DFT results

| Formula | Symmetry | System | Functional | Remark | Result | observed |
|---|---|---|---|---|---|---|
| lanthanum nickel zinc boride La₂Ni₂ZnB₂ | C2/c, no. 15 | - | PBE | - | net magnetization 0.0 μB/atom | - |
| zinc-blende SZn | F-43m, no. 216 | - | HSE06@PBE | - | calculated minimum vertical band gap 3.413 eV | band gap = 3.68 eV (zincblende, 300 K) |
| Sr2RuNbO6 | I4/m | +0.8% biaxial strain in the (001) plane | PBE | - | mean density of states in a window of roughly ±0.2 eV centred on E_F 0.320 states/eV per atom; electron spin polarization in an energy window around E_F -81.21 %; maximum local spin moment 0.792 μB | - |
| Zr3WO8 | P1 | - | PBE | - | mean density of states in a window of roughly ±0.4 eV centred on E_F 0.389 states/eV per atom | - |
| fcc Cu | - | - | PBEsol | - | transverse elastic wave velocity in the polycrystal 2.522 km/s; elastic Debye temperature θ_D 375.1 K | transverse speed of sound = 2270 m/s (298 K, rolled), Debye temperature = 345 K (calorimetric) |
| GeO₂Sn | P4/nmm, no. 129 | (001) in-plane biaxial strain of +3% | r2SCAN+rVV10 | - | minimum optical phonon frequency ω_min at the Γ point (imaginary modes negative) -128.9 cm-1 | - |
| Ni-Cu-In compound NiCuIn₃ | P3m1, no. 156 | -1% uniaxial strain parallel to [1-100] | PBEsol | - | mean density of states in a window of roughly ±0.2 eV centred on E_F 0.227 states/eV per atom; energy relative to the unstrained structure 0.626 meV/atom; tension-positive uniaxial stress -1.021 GPa | - |
| calcium rhenium hydride CaReH₉ | P6₃/mmc, no. 194 | - | LDA | - | directional harmonic mean hole mass ⟨1/m_h*⟩⁻¹ 0.463 m_0 | - |
| AsBi₂ClSc₂ | P3m1, no. 156 | in the unit cell of Lu₂Bi₂AsCl | PBE+D3(BJ) | - | calculated band gap E_g 0.0 eV | - |
| CdMgO₈Si₂Zn₂ | C2, no. 5 | - | MACE-MPA-0 (machine-learned potential) | - | mean atomic volume 12 Å³ per atom | - |
| As₂InPZn₃ | P-6m2, no. 187 | - | WC | - | mean density of states in a window of roughly ±0.2 eV centred on E_F 0.464 states/eV per atom | - |
| scandium tantalum oxide ScTaO₄ | P-4m2, no. 115 | - | SevenNet-l3i5 (machine-learned potential) | without LO-TO splitting | ω_max(Γ) 672 cm-1 | - |
| Co2Pd2Mn | R3m | -2.4% biaxial strain in the (0001) plane | PET-OMat-S (machine-learned potential) | - | mean atomic volume 13 Å³ per atom | - |
| bismuth sulfide Bi₂S₃ | - | freestanding sheet, in-plane ε_xx = ε_yy = +2% | PET-MAD-S 1.6 (machine-learned potential) | - | energy relative to the unstrained structure 5.803 meV/atom; avg. in-plane σ_2D (tension > 0) 1.603 N/m | - |
| ScGaO3 | I4/mcm | on the lattice of ScAlO3 | LDA | - | calculated minimum vertical band gap 2.425 eV | - |
| strontium molybdenum oxide Sr₂MoO₄ | I4/mmm, no. 139 | in the unit cell of Sr₂MnO₄ | PBEsol | - | mean density of states in a window of roughly ±0.4 eV centred on E_F 0.288 states/eV per atom | - |
| Hf-Ag-Cd compound Hf₂AgCd | P4mm, no. 99 | (001) in-plane biaxial strain of +3% | PBE | - | lattice strain Δd/d_0 of the (001) planes -4.069 % | - |
| magnesium zinc oxide MgZnO₂ | P-6m2, no. 187 | under biaxial strain of -1.5% in the (10-10) plane, other dimensions fixed | HSE06@PBE | - | calculated minimum vertical band gap 3.956 eV | MgZnO2 (alloy, P63mc): band gap = 4.5 eV (film) |
| O₅STi | Pnma, no. 62 | P = 6 GPa | PBE | - | calculated band gap E_g 2.3 eV | - |
| Au-Cu compound Au₃Cu₄ | Imm2, no. 44 | under biaxial strain of +2% in the (001) plane, other dimensions fixed | PBE | - | mean density of states in a window of roughly ±0.2 eV centred on E_F 0.281 states/eV per atom | - |
| zirconium niobium fluoride ZrNbF₆ | Fm-3m, no. 225 | - | WC | - | mean density of states in a window of roughly ±0.2 eV centred on E_F 1.060 states/eV per atom | - |
| HfZrO4 | P-4m2 | +3% biaxial strain in the (100) plane | r2SCAN | - | calculated band gap E_g 4.8 eV | - |
| rutile MgF2 | P42/mnm | - | PBE | without LO-TO splitting | ω_max(Γ) 494 cm-1 | highest zone-centre phonon = 515 cm⁻¹ (polarized Raman scattering at room temperature) |
| bismuth aluminum oxide BiAlO₃ | R3m, no. 160 | (0001) in-plane biaxial strain of +2.4% | PBEsol | - | energy relative to the unstrained structure 13.94 meV/atom; mean in-plane stress σ_∥ (positive = tensile) 8.261 GPa | - |
| scandium aluminum oxide ScAlO₃ | R-3, no. 148 | - | r2SCAN | doubtful | directional harmonic mean hole mass ⟨1/m_h*⟩⁻¹ 2.056 m_0 | - |
| MoH6 | Im-3m | - | r2SCAN+rVV10 | - | mean atomic volume 7 Å³ per atom | - |
| Ru-Co-Cu compound RuCo₃Cu₂ | Pmmm, no. 47 | - | PBEsol | - | net magnetization 0.9 μB/atom | - |
| indium gallium selenide InGaSe₂ | I222, no. 23 | (001) in-plane biaxial strain of -0.75% | r2SCAN | - | a-axis length 6.510 Å; unit-cell edge length b 7.882 Å; cell length c 8.070 Å; mass per unit volume 5.494 g cm⁻³; mean distance to the closest neighbouring atom 2.661 Å; shortest center-to-vertex distance in the Ga coordination polyhedron 2.435 Å | - |
| ruthenium cobalt iridium silicide RuCoIr₂Si₈ | P2/m, no. 10 | +1.5% uniaxial strain parallel to [010] | PBE | - | mean atomic volume 15 Å³ per atom | - |
| Fe-Ni compound Fe₄Ni | Fmmm, no. 69 | under biaxial strain of +2% in the (001) plane, other dimensions fixed | PBEsol | - | calculated band gap E_g 0.0 eV | - |
| tetragonal O₃PbTi | - | +0.8% uniaxial strain parallel to [001] | PBE | - | a-axis length 3.836 Å; cell length c 4.799 Å; mass per unit volume 7.126 g cm⁻³; mean distance to the closest neighbouring atom 1.993 Å; shortest center-to-vertex distance in the Ti coordination polyhedron 1.747 Å; longest Ti bond length in the first coordination shell 1.747 Å | unstrained O3PbTi (macedonite, tetragonal perovskite, P4mm): density = 7.82 g/cm³; unstrained O3PbTi (tetragonal perovskite, P4mm): a = 3.902, c = 4.156 Å (single crystal, 298 K, neutron diffraction) |
| TiSiO4 | I-4 | +0.5% biaxial strain in the (110) plane | PBE | doubtful | directional harmonic mean hole mass ⟨1/m_h*⟩⁻¹ 1.652 m_0 | - |